1. CsCdSb (No. 129): r2SCAN+rVV10 B0 22 GPa
2. Zr6Ta2O17 (No. 46): r2SCAN B0 207 GPa
3. TlCuPSe3 (P21/c): r2SCAN B0 18 GPa
4. Sm2Hg2W3O12(SO4) (No. 1): r2SCAN+rVV10 B0 59 GPa
5. Ba6Gd2W3O18 (No. 148): r2SCAN B0 116 GPa
6. Mg5Al6O14 (No. 51): PBEsol B0 172 GPa
7. Ca2La2TaNbV2O12 (No. 7): r2SCAN+U B0 160 GPa
8. CaV4O11 (C2/m): r2SCAN B0 67 GPa
9. Cs2HfO3 (No. 64): r2SCAN B0 27 GPa
10. half-Heusler LuPtSb (F-43m): r2SCAN B0 115 GPa
11. SiTe (No. 160): r2SCAN+rVV10 B0 43 GPa
12. V2NH (No. 166): r2SCAN B0 272 GPa
13. Na3Cu3SeS2 (Cmcm): r2SCAN+rVV10 B0 52 GPa
14. Na7Sr8Mg9 (No. 164): r2SCAN B0 17 GPa
15. NaLaSn2(P2Se6)(P2S6) (No. 1): r2SCAN B0 23 GPa
16. NaAg3Sc4S8 (C2): r2SCAN B0 68 GPa
17. Ti2Zn2N (No. 164): r2SCAN+D4 B0 139 GPa
18. ThSn2N (No. 129): r2SCAN B0 75 GPa
19. zircon-type ScVO4: r2SCAN+rVV10 B0 169 GPa [measured: bulk modulus = 178 GPa (zircon, 300 K, high-pressure powder XRD)]
20. Re2OsC (No. 187): r2SCAN B0 423 GPa
21. AlCr2Te4 (No. 227): r2SCAN B0 55 GPa
22. Zr(TeO3)2 (Pa-3): r2SCAN+rVV10 B0 34 GPa
23. ThZr2GeO8 (No. 5): r2SCAN B0 171 GPa
24. YSiS (No. 156): PBEsol B0 99 GPa